First-principles data

Hg$_3$S$_2$Se (Cmc2$_1$) by DFT-HSE06 -> calculated E$_g$ 0.3 eV
YAuTe$_2$ (R$\bar{3}$m) by DFT-HSE06 -> calculated direct gap E$_g$,dir 2.277 eV, hole effective mass (harmonic mean over directions) 0.323 m_0, shear modulus (VRH average) 8.09 GPa, polycrystalline Young's modulus (Hill) 22.64 GPa, Poisson's ratio (Hill) 0.400
ZrTiN (Cmmm) by vdW-DF -> E$_{form}$ -1.4 eV/atom
PtAuAgZn (P4mm) by DFT-HSE06 -> elastic-constant Debye temperature T$_D$ 230.6 K
Ti4Ru3Cu (Pmmm) by DFT-PBEsol -> lowest Γ-point phonon frequency excluding acoustic modes (imaginary reported as negative) 70.89 cm⁻¹
PtCd (P4/nmm) by DFT-HSE06 -> calculated E$_g$ 0.0 eV
Cs$_2$HgBr$_3$Cl (Cm) by DFT-PBEsol (remark: doubtful: it relaxed to a cell whose proportions differ from the given one's by over 8%) -> V/N 37 Å³/atom
Mg$_3$ZnO$_4$ (P$\bar{6}$m2), uniaxial [11$\bar{2}$0] strain of +2% by DFT-PBEsol (remark: without LO-TO splitting) -> highest-frequency Γ mode without LO–TO splitting 576 cm⁻¹
C40 vanadium disilicide by DFT-HSE06 -> V/N 12 Å³/atom [experiment: volume = 12.82 Å³/atom (diffraction)]
Si$_5$C$_3$ (Amm2), pressure: 16 GPa by DFT-PBEsol -> unit-cell edge length a 2.695 angstrom, cell length b 6.342 angstrom, c 10.38 angstrom, D$_{calc}$ 3.304 g/cm^3, average distance from each atom to its closest neighbor 1.789 angstrom, minimum distance from Si to its nearest neighbors 1.818 angstrom
Ti$_4$Si$_3$GeTe$_4$ (I$\bar{4}$2m) by DFT-PBEsol (remark: without LO-TO splitting) -> highest-frequency Γ mode without LO–TO splitting 369 cm⁻¹
Ca$_2$InCuP$_2$ (P$\bar{6}$m2), in the unit cell of Ca$_2$AuCuP$_2$ by vdW-DF2 -> density of states within about 0.2 eV of the Fermi energy 0.495 states/eV per atom